Simulation summary

orthorhombic YAgSSe [No. 35], +2.25% [010] uniaxial strain by r²SCAN => lowest q = 0 optical phonon frequency ν<sub>opt</sub> (minus sign if imaginary) 31.55 cm⁻¹
Ti2Sn [P63/mmc], +1.5% biaxial strain in the (0001) plane by r²SCAN-L => atomic volume 18.7 Å³/atom [measured: unstrained Ti2Sn (P63/mmc): volume 17.81 Å³/atom (diffraction)]
orthorhombic Zn<sub>4</sub>SnS<sub>3</sub>Se<sub>2</sub> [No. 44] by PET-OMAD-S (machine-learned potential) (remark: without LO-TO splitting) => highest-frequency Γ mode without LO–TO splitting 248 cm⁻¹
tetragonal MoCoNi<sub>2</sub>Al<sub>2</sub> [No. 139] by r²SCAN => magnetic moment per atom 0.28 Bohr magnetons per atom
rhombohedral Lu<sub>2</sub>AsBi [No. 166], ε<sub>biax</sub> = -1.2% in the (0001) plane by r²SCAN => atomic volume 25.7 Å³/atom
tetragonal Zr<sub>2</sub>Sn [No. 139] by MACE-MPA-0 (machine-learned potential) => formation energy -0.43 eV/atom
orthorhombic GaBiS<sub>4</sub> [No. 65] by SevenNet-l3i5 (machine-learned potential) => formation energy -0.03 eV/atom
rhombohedral ordered CdSnS<sub>1.5</sub>Se<sub>0.5</sub> [No. 160] by optB88-vdW => formation energy -0.61 eV/atom